{"formula": "orthorhombic ordered Ga0.4Al0.6Ge2P", "sg": "Pmm2, orthorhombic", "xc": "HSE", "calculated band gap E_g [eV]": 1.0}
{"formula": "rhombohedral silicon ditelluride", "sg": "R-3m, rhombohedral", "xc": "r²SCAN+D4", "E_f [eV/atom]": 0.0}
{"formula": "monoclinic Al4Ru8Si6Sn3", "sg": "C2/c, monoclinic", "xc": "a learned potential, on a structure that the potential relaxed and DFT didn't", "MLIP-relaxed volume (no DFT relaxation) [Å³ per atom]": 14.73, "E_f (MLIP energy and geometry, not DFT-relaxed) [eV/atom]": -0.516, "machine-learned force field energy above the hull of competing phases (MLFF-optimised geometry, not optimised by DFT) [meV/atom]": 86}
{"formula": "PbF2", "sg": "Fm-3m", "xc": "r²SCAN", "electron DOS mass [mₑ]": 2.40, "DOS effective mass m_d* for holes [mₑ]": 20.54, "closest approach in energy of the next band to the lowest conduction band in the vicinity of the CBM [eV]": 3.20, "smallest principal value of the conduction-band effective mass tensor [mₑ]": 0.75, "electron effective mass in the heaviest direction [mₑ]": 0.75, "splitting between the spin-up and spin-down conduction band minima [eV]": 0.00}
{"formula": "triclinic As2CoFe2P4", "sg": "P-1, triclinic", "xc": "r²SCAN", "rigidity modulus [GPa]": 142, "Young's modulus [GPa]": 334}
{"formula": "tetragonal AlAs4CuSi2", "sg": "P-42c, tetragonal", "xc": "r²SCAN", "E_f [eV/atom]": -0.2}
{"formula": "monoclinic CaMgO6Te2", "sg": "P21/c, monoclinic", "xc": "DD-RSH-CAM with spin-orbit coupling", "calculated DD-RSH-CAM minimum direct gap minus fundamental gap [eV]": 0.12}
{"formula": "orthorhombic C5Li", "sg": "Cmmm, orthorhombic", "xc": "r²SCAN", "rigidity modulus [GPa]": 109, "Young's modulus [GPa]": 263}
{"formula": "orthorhombic KRb2Te3", "sg": "Pbam, orthorhombic", "xc": "r²SCAN+rVV10", "rigidity modulus [GPa]": 10, "Young's modulus [GPa]": 26}
{"formula": "Bi4SiTe7", "sg": "P-3m1", "xc": "HSE06+D3", "highest Γ-point phonon frequency without LO–TO splitting (HSE06) [cm^-1]": 241, "relative contribution of the most intense peak to the total infrared intensity at the HSE06 level [%]": 58, "integrated molar absorption coefficient of the strongest IR line at the HSE06 level [km/mol per formula unit]": 8803, "volume-normalized sum of all IR mode intensities calculated with HSE06 [km/mol per Å³]": 41.56, "strongest IR-active phonon frequency from the HSE06 hybrid functional [cm^-1]": 48}
{"formula": "cubic LiMoO2", "sg": "F-43m, cubic", "xc": "r²SCAN", "LTC in the direction of easiest heat flow at 300 K from the phonon Boltzmann equation at the r2SCAN level [W/mK]": 12.73}
{"formula": "AgMg2ScSe4", "sg": "Cmmm", "xc": "r²SCAN+rVV10", "incompressibility [GPa]": 71}
{"formula": "cubic InNbO3", "sg": "Fd-3m, cubic", "xc": "r²SCAN", "incompressibility [GPa]": 129}
{"formula": "trigonal GaMg6Si2", "sg": "P-3m1, trigonal", "xc": "r²SCAN", "volume per atom [Å³ per atom]": 21}
{"formula": "hexagonal Al4GaMo", "sg": "P6322, hexagonal", "xc": "r²SCAN", "density [g/cm³]": 5.00, "energy of cohesion [eV/atom]": 4.03, "N(E_F) [per eV per atom]": 0.148}
{"formula": "Na3Mg6Sc(PO4)6", "sg": "R-3c", "xc": "r²SCAN", "electronic contribution to the dielectric constant": 2.78, "wavenumber of the softest optical phonon [cm^-1]": -21, "highest optical phonon frequency for q → 0 including the nonanalytic term [cm^-1]": 1147}
{"formula": "tetragonal Ca4Pd", "sg": "I4/mmm, tetragonal", "xc": "r²SCAN", "density [g/cm³]": 2.42, "decomposition energy ΔE_d (compound minus competing phases) [meV/atom]": 32, "energy of cohesion [eV/atom]": 2.79, "N(E_F) [per eV per atom]": 0.58}
{"formula": "tetragonal AlAs4CdGaSi (110) surface", "sg": "I-4, tetragonal", "xc": "r²SCAN", "surface energy per unit area [J m⁻²]": 0.7}
{"formula": "tetragonal Cl8InP", "sg": "I-4, tetragonal", "xc": "r²SCAN+rVV10", "E_f [eV/atom]": -1.1}
{"formula": "rhombohedral B3BiC3LuPtSc", "sg": "R3, rhombohedral", "xc": "r²SCAN", "incompressibility [GPa]": 120}
{"formula": "CaHf5TiTaCo7Sb7As", "sg": "R3m", "xc": "r²SCAN", "volume per atom [Å³ per atom]": 19}
{"formula": "WRe2Te4", "sg": "P-1", "case": "temperature: 300", "xc": "Boltzmann equation in r²SCAN+rVV10", "mean κ_lat at T = 300 K obtained by solving the phonon Boltzmann equation with r2SCAN force constants [W/mK]": 6.43, "minimum over directions of the lattice thermal conductivity κ_l at 300 K from r2SCAN Boltzmann transport [W/mK]": 6.15, "ratio of largest to smallest principal lattice thermal conductivity at 300 K from the phonon Boltzmann equation at the r²SCAN level": 1.10, "mean relative phonon linewidth at 300 K (BTE, r2SCAN) [%]": 0.53, "ratio of coherence conductivity κ_c to total lattice thermal conductivity κ_L at 300 K (BTE with the r2SCAN functional) [%]": 0.83}
{"formula": "hexagonal Al3Li2O6Pt", "sg": "P63/mmc, hexagonal", "xc": "r²SCAN, for the best-conducting or the mean polarisation", "remark": "above a zero of ε1 at 1.86 eV that is too damped to count", "E_pl of the lowest plasmon mode (best-conducting or average polarization) [eV]": 4.07}
{"formula": "rhombohedral As4Ge", "sg": "R-3m, rhombohedral", "xc": "vdW-DF3-opt2", "magnetic moment per atom [μB per atom]": 0.0}
{"formula": "hexagonal Ge3Zr5 (10-12) surface", "sg": "P63/mcm, hexagonal", "xc": "r²SCAN", "work function φ [eV]": 3.8}
{"formula": "hexagonal barium polonide (11-28) surface", "sg": "P63/mmc, hexagonal", "xc": "r²SCAN+rVV10", "surface energy per unit area [J m⁻²]": 0.5}
{"formula": "cubic tin(II) selenide", "sg": "P213, cubic", "case": "temperature: 300", "experimental value": "SnSe (Pnma): thermal conductivity 0.99 W/(m K) (polycrystal, 295 K, less the electrons' part, laser flash)", "xc": "r²SCAN", "LTC in the direction of easiest heat flow at 300 K from the phonon Boltzmann equation at the r2SCAN level [W/mK]": 0.62, "Tr(κ_L)/3 of the isotopically pure material at 300 K (BTE, r2SCAN functional) [W/mK]": 0.62, "r2SCAN BTE 4ph share of heat-carrying phonon scattering at T = 300 K [%]": 6.3, "phonon MFP at 50% of cumulative κ_L at 300 K from the Boltzmann transport equation with r2SCAN [nm]": 38.7, "lattice thermal conductivity κ_a at 300 K from r2SCAN BTE calculations [W/mK]": 0.62, "phonon thermal conductivity along b at 300 K from r²SCAN Boltzmann transport calculations [W/mK]": 0.62}
{"formula": "Ge4O3S5", "sg": "P2", "xc": "Meep, on r²SCAN with the gap of HSE06", "extinction ratio of the wire grid at 193 nm [dB]": 35.0, "transmittance of the wire-grid polariser at a wavelength of 193 nm [%]": 27}
{"formula": "tetragonal Ge2O6Ti", "sg": "P42/mnm, tetragonal", "xc": "r²SCAN", "density [g/cm³]": 5.50, "decomposition energy ΔE_d (compound minus competing phases) [meV/atom]": 34, "energy of cohesion [eV/atom]": 5.56}
{"formula": "monoclinic CsFe4Te4", "sg": "C2/m, monoclinic", "xc": "r²SCAN+DMFT at 600 K with a fixed double counting", "relative change in ρ at one-tenth of the assumed scattering rate [%]": 1, "S²σ (paramagnetic, DMFT, T = 600 K) [μW/(cm K²)]": 0.3, "electronic thermal conductivity κ_e in the paramagnetic state at 600 K from DMFT [W/mK]": 2.0}
{"formula": "rhombohedral MnO12W6", "sg": "R-3, rhombohedral", "xc": "r²SCANh", "maximum atomic magnetic moment μ_max [μ_B]": 4.19, "net magnetization [T]": 0.00, "magnetic energy difference ΔE = E_other − E_FM (lowest-energy other order) [meV per magnetic atom]": -2}
{"formula": "cubic Pt4Sb3Sc4Te (221) surface", "sg": "P-43m, cubic", "xc": "r²SCAN", "surface energy per unit area [J m⁻²]": 1.1}